Simulation summary

LaPdBi (space group F-43m); optB86b-vdW; formation energy from the elements: -0.98 eV/atom
Cs (space group Im-3m, No. 229); rVV10; a: 5.853 angstrom; vs experimental value: a = 6.05 Å (bcc)
chalcopyrite GeMnP2; revPBE; average volume per atom: 20.9 Å3/atom
orthorhombic HfO3Pb (space group Pbam, No. 55); AM05; incompressibility: 130 GPa; vs experimental value: bulk modulus 142 GPa (orthorhombic perovskite)
Au3Tm (space group Pmmn, No. 59); r2SCAN+D3; average volume per atom: 18.8 Å3/atom; vs experimental value: volume 18.83 Å³/atom (diffraction)
LiClO4 (space group Pnma); rev-vdW-DF2; a: 8.695 angstrom; length of lattice vector b: 6.792 angstrom; c-axis lattice parameter: 4.841 angstrom; vs experimental value: a = 8.657, b = 6.913, c = 4.832 Å (diffraction, on the paper's own axes)
Hg3Se4Tl2 (space group C2/c, No. 15); HSE06; average volume per atom: 30.9 Å3/atom; vs experimental value: volume 27.26 Å³/atom (293 K, diffraction)
fluorite CdF2 (space group Fm-3m); revTPSS; a: 5.419 angstrom; vs experimental value: a = 5.388 Å